Within a Pourbaix diagram (r2SCAN+U, with tabulated energies of ions and oxides), wolframite-type nickel tungstate (pH: 5, window: pH) is found to have a driving force to decompose in water at pH 5 and 1.23 V of 0.03 eV per atom, a share of its atoms other than O and H that dissolve or leave as gas at pH 5 and 1.23 V of 100 % and a volume of the solids with oxygen that it turns into at pH 5 and 1.23 V, over its own of 0.0.